Computed values

HfZr4C5 [I4/mmm] / r2SCAN / r2SCAN plasma frequency 3.16 eV / line resistivity at 8 nm linewidth and 300 K (square cross-section, r2SCAN) 44.7 μΩ·cm / phonon contribution to the resistivity at 77 K (Ziman formula, r2SCAN meta-GGA) 1.04 μΩ·cm / Drude relaxation time at 300 K (r2SCAN) 26.3 fs / phonon-limited (1/ρ)(dρ/dT) at T = 300 K 0.505 % per K / maximum-to-minimum directional resistivity ratio from the r²SCAN functional 1.04
LaCrTeO$_{6}$ [P-31c] / r2SCAN / phonon mean free path at 50% cumulative lattice thermal conductivity at 300 K (BTE, r2SCAN) 24.5 nm / τ$_{4ph}$⁻¹/τ$_{tot}$⁻¹ for heat-carrying modes (r2SCAN-BTE, T = 300 K) 4.5 %
IrGa$_{2}$Si$_{2}$ [C2/m] / r2SCAN / volume per atom 15.8 Å³ per atom
rhombohedral Al$_{4}$C$_{3}$ / PBE0 / calculated E$_{gap}$ 2.85 eV [lab value: band gap = 2.3 eV (single crystal, optical absorption)]
PdSnAs [P2$_{1}$/c] / r2SCAN+rVV10 / compression modulus 102 GPa
ordered Mg$_{0.5}$Hg$_{0.5}$Se [I-42d], bands: hse06, direction: fastest, kelvin: 300, field: 100, length: 50 / ensemble Monte Carlo (on r2SCAN's valleys corrected by HSE06) / electron ⟨v⟩ over the first 50 nm travelled at F = 100 kV/cm 2.72 10⁷ cm/s / MC-simulated electron mobility μ$_{n}$ along the applied field 460 cm2/V·s
Cu$_{2}$MgGeSe$_{4}$ [I-42m] / r2SCAN+rVV10 / net magnetization 0.00 μ_B/atom
Ag$_{2}$MgGeS$_{4}$ [I-42m] / r2SCAN / G 17 GPa / Young's modulus of elasticity 47 GPa
CaNdAl$_{3}$O$_{7}$ [Cmm2] / HSE06 (remark: 4f levels left out) / calculated smallest direct gap 6.18 eV
AlSnF$_{5}$ [Immm] / r2SCAN+rVV10 / volume per atom 14.7 Å³ per atom
NiPt5 [Cmmm] / r2SCAN / volume per atom 14.7 Å³ per atom
Be$_{2}$PN$_{3}$ [Cmc2$_{1}$] / DD-RSH-CAM / calculated smallest vertical gap relative to the band gap E$_{g}$, both from DD-RSH-CAM 0.13 eV
IrTe$_{2}$ [P-3m1] / r2SCAN / bandwidth of hyperbolic dispersion 0.00 eV / C*$_{ab}$ 5 / perceptual lightness L* 73 / a* (+ red, − green) -1 / yellowness (b*) -5 / lowest plasma energy ħω_p over all polarisations 4.03 eV
Ta$_{6}$Nb$_{5}$Rh [Immm] / r2SCAN, from the Fermi surface / mean intraband plasma frequency 5.97 eV
SrNb$_{4}$VO$_{12}$ [P1] / r2SCAN+U / max. atomic moment 2.16 μ_B / magnetisation μ$_{0M}$ 0.00 T / energy of the lowest non-ferromagnetic order relative to the ferromagnetic state -2 meV per magnetic atom
NbBr$_{2}$Cl$_{2}$ [Immm] / TASK / calculated E$_{gap}$ 1.53 eV